MgGeO3 [No. 167] / MACE-MPA-0+D3(BJ) (machine-learned potential) (remark: without LO-TO splitting) / highest Γ-point phonon frequency 747 cm-1; vs experimental value: MgGeO3 (R-3): highest zone-centre phonon 722 cm⁻¹ (powder, Raman and infrared spectroscopy)
Li2IrGa [No. 216] / PET-OMAD-S (machine-learned potential) (remark: without LO-TO splitting) / highest Γ-point phonon frequency 434 cm-1
K2CaF4 [No. 139] / DFT-PBEsol (remark: without LO-TO splitting) / highest Γ-point phonon frequency 455 cm-1
RbLiO [No. 129] / DFT-PBEsol (remark: without LO-TO splitting) / highest Γ-point phonon frequency 563 cm-1
WTaAl2 [P4/mmm], on the lattice of TiTaAl2 / DFT-PBEsol (remark: without LO-TO splitting) / highest Γ-point phonon frequency 320 cm-1
Mg2Ni3N [R-3m] / DFT-r2SCAN (remark: without LO-TO splitting) / highest Γ-point phonon frequency 432 cm-1
zinc-blende CdTe [F-43m], +0.5% biaxial strain in the (001) plane / DFT-PBEsol (remark: without LO-TO splitting) / highest Γ-point phonon frequency 141 cm-1; vs experimental value: unstrained CdTe (F-43m): highest zone-centre phonon 141 cm⁻¹ (Raman scattering)
rock-salt SrS [Fm-3m], +3.6% uniaxial strain along [111] / DFT-PBEsol (remark: without LO-TO splitting) / highest Γ-point phonon frequency 181 cm-1; vs experimental value: unstrained SrS (Fm-3m): zone-centre TO phonon 185 cm⁻¹
padmaite (PdBiSe) / PET-OMAD-S (machine-learned potential) (remark: without LO-TO splitting) / highest Γ-point phonon frequency 179 cm-1
orthorhombic FeTe2 / PET-OMAD-S (machine-learned potential) (remark: without LO-TO splitting) / highest Γ-point phonon frequency 263 cm-1
Zr3MoAl2N2 [P3m1] / MACE-MPA-0 (machine-learned potential) (remark: without LO-TO splitting) / highest Γ-point phonon frequency 447 cm-1
MgZnSSe [P3m1] / PET-OMAD-S (machine-learned potential) (remark: without LO-TO splitting) / highest Γ-point phonon frequency 343 cm-1